DFT results

| Compound | Case | Functional | RPBE equilibrium volume [Å³/atom] | RPBE formation energy [eV atom⁻¹] | experiment |
|---|---|---|---|---|---|
| rock-salt hafnium nitride | compare: structure | RPBE | 11.96 | -1.464 | volume = 11.53 Å³/atom (diffraction), formation enthalpy = -373.6 kJ/mol, or -1.936 eV/atom (298 K, Kubaschewski thermochemical tables) |